{"compound": "rhombohedral KNbO3", "space_group": "R3m", "system": "+1.6% biaxial strain in the (11-20) plane", "method": "DD-PBE0", "theoretical band gap [eV]": 4.0}
{"compound": "aluminum antimonide (AlSb)", "space_group": "P42/mnm", "system": "-1% uniaxial deformation along [110]", "method": "LC-ωPBE", "theoretical smallest direct gap [eV]": 5.340, "strain-induced change in total energy [meV per atom]": 0.906, "σ (uniaxial, tension positive) [GPa]": -0.581, "lab value": "AlSb (F-43m): smallest direct gap = 2.22 eV (single crystal, 300 K, p-type, electroreflectance)"}
{"compound": "Rb2AcYSe4", "space_group": "P2/m", "method": "TPSSh", "theoretical smallest direct gap [eV]": 2.888}
{"compound": "K5AuI4", "space_group": "I4/mmm", "method": "r2SCAN", "mass density [g/cm^3]": 3.451, "average nearest-neighbor distance [angstrom]": 3.466, "unit-cell edge length a [angstrom]": 4.970, "c [angstrom]": 35.07, "mean K-site bond distance (CN = 6) [angstrom]": 3.512}
{"compound": "NbPtS3Se", "space_group": "P3m1", "method": "HSE06+D3(BJ)", "min. optical phonon freq. at Γ (imag. as negative) [1/cm]": 24.53}
{"compound": "AlLa", "space_group": "Pm-3m", "system": "keeping the MgLa lattice", "method": "r2SCAN", "N(E) within ~0.2 eV of EF [states/eV per atom]": 0.397, "⟨vF⟩ [10⁵ m/s]": 5.085, "directionally averaged bare plasma frequency [eV]": 3.115, "ρ × λ (directional average) [10⁻¹⁶ Ω m²]": 33.12}
{"compound": "Ca2PtCu3", "space_group": "R-3m", "method": "HSE06", "formation enthalpy [eV per atom]": -0.4}
{"compound": "T′-phase lanthanum cuprate", "system": "+2% biaxial strain parallel to (110)", "method": "HISS", "theoretical band gap [eV]": 0.0}
{"compound": "LaPdSiN", "space_group": "P4/nmm", "method": "r2SCAN", "bulk resistivity at room temperature [μΩ·cm]": 33}
{"compound": "Ti4ZnInN2", "space_group": "P-6m2", "system": "-1% uniaxial deformation along [1-100]", "method": "r2SCAN", "volume per atom [A^3/atom]": 14}
{"compound": "PbGe3Si2N8", "space_group": "R-3m", "method": "PBEsol", "directionally averaged hole effective mass (harmonic mean) [m₀]": 0.719, "Voigt–Reuss–Hill shear modulus [GPa]": 157.4, "Hill-averaged Young's modulus [GPa]": 383.8, "stiffness matrix element C11 [GPa]": 460.3, "stiffness matrix element C12 [GPa]": 126.9}
{"compound": "C15 ZrCo2", "space_group": "Fd-3m", "method": "TM", "N(E) within ~0.2 eV of EF [states/eV per atom]": 1.257}
{"compound": "NaLi2AgI4", "space_group": "I-42m", "method": "r2SCAN+D4", "electron effective mass [m₀]": 0.33}
{"compound": "Al6NP4As", "space_group": "P3m1", "method": "LC-ωPBE", "theoretical band gap [eV]": 5.7}
{"compound": "HfTh2O3I6", "space_group": "Cm", "method": "r2SCAN+D3(BJ)", "formation enthalpy [eV per atom]": -2.5}
{"compound": "scandium monotelluride (ScTe)", "space_group": "P-6m2", "method": "r2SCAN", "volume per atom [A^3/atom]": 25, "lab value": "ScTe (P63/mmc): volume = 24.71 Å³/atom (293 K, diffraction)"}
{"compound": "LaGa3", "space_group": "Pmmn", "method": "r2SCAN", "mass density [g/cm^3]": 6.681, "average nearest-neighbor distance [angstrom]": 2.825, "unit-cell edge length a [angstrom]": 4.485, "lattice constant b [angstrom]": 6.372, "c [angstrom]": 6.055, "d_avg (Ga site to first-shell neighbours) [angstrom]": 2.959}
{"compound": "TiMoRu3Co3", "space_group": "P-4m2", "method": "r2SCAN", "N(E) within ~0.2 eV of EF [states/eV per atom]": 0.974}
{"compound": "half-Heusler TiPdGe", "method": "PET-OMat-S (machine-learned potential)", "min. optical phonon freq. at Γ (imag. as negative) [1/cm]": 202.6, "mean phonon thermal conductivity κph at a temperature of 300 K [W/mK]": 23.40, "average lattice thermal conductivity of the isotopically pure crystal at 300 K [W/mK]": 25.18}
{"compound": "B19 VPt", "system": "+1.6% uniaxial deformation along [010]", "method": "PBEsol", "N(E) within ~0.2 eV of EF [states/eV per atom]": 0.975, "⟨vF⟩ [10⁵ m/s]": 3.115, "strain-induced change in total energy [meV per atom]": 5.212, "σ (uniaxial, tension positive) [GPa]": 7.389}
{"compound": "B5N3PAs", "space_group": "Imm2", "system": "+4.5% biaxial strain in the (100) plane, other dimensions held", "method": "PBEsol", "strain-induced change in total energy [meV per atom]": 60.72, "average in-plane stress (tensile positive) [GPa]": 23.72}
{"compound": "alpha-TiAu", "method": "LDA", "N(E) within ~0.2 eV of EF [states/eV per atom]": 0.528, "⟨vF⟩ [10⁵ m/s]": 4.222}
{"compound": "ZnSi", "space_group": "R-3m", "system": "keeping the ZnAl lattice", "method": "r2SCAN", "remark": "doubtful", "⟨vF⟩ [10⁵ m/s]": 11.30}
{"compound": "TlAlPAs", "space_group": "R3m", "method": "PET-OMAD-S (machine-learned potential)", "B0 [GPa]": 61}
{"compound": "TaCrC", "space_group": "P3m1", "system": "+1.5% biaxial strain parallel to (11-20)", "method": "PET-OMat-S (machine-learned potential)", "strain-induced change in total energy [meV per atom]": 7.593, "average in-plane stress (tensile positive) [GPa]": 6.496}
{"compound": "GaAlB2N4", "space_group": "Cm", "system": "-0.8% biaxial strain parallel to (100)", "method": "r2SCAN", "strain-induced change in total energy [meV per atom]": 2.230, "average in-plane stress (tensile positive) [GPa]": -5.031}
{"compound": "BaMgAl2Ga", "space_group": "F222", "method": "r2SCAN", "N(E) within ~0.4 eV of EF [states/eV per atom]": 0.346, "highest Gamma-point phonon wavenumber of the calculated cell [1/cm]": 322.4, "BaMgGa3–BaMgAl3 mixing energy (I-4m2 endmembers as reference) [meV per atom]": 32.87}
{"compound": "CsTiO6Br", "space_group": "P312", "method": "LDA", "B0 [GPa]": 64}
{"compound": "VSeBr", "space_group": "P21/m", "system": "pressure: 2 GPa", "method": "HISS", "maximum local spin moment [Bohr magnetons]": 2.099}
{"compound": "Ca2Fe2OS2F2", "space_group": "I4/mmm", "method": "PET-OMat-S (machine-learned potential)", "remark": "without LO-TO splitting", "ω_max(Γ) [1/cm]": 576}
{"compound": "TiVS2Te2", "space_group": "P-6m2", "method": "r2SCAN+rVV10", "volume per atom [A^3/atom]": 22}
{"compound": "scandium tantalate (ScTaO4)", "space_group": "I41/a", "method": "r2SCAN", "mass density [g/cm^3]": 7.376, "average nearest-neighbor distance [angstrom]": 1.935, "unit-cell edge length a [angstrom]": 4.993, "c [angstrom]": 10.47, "mean Sc-site bond distance (CN = 8) [angstrom]": 2.226}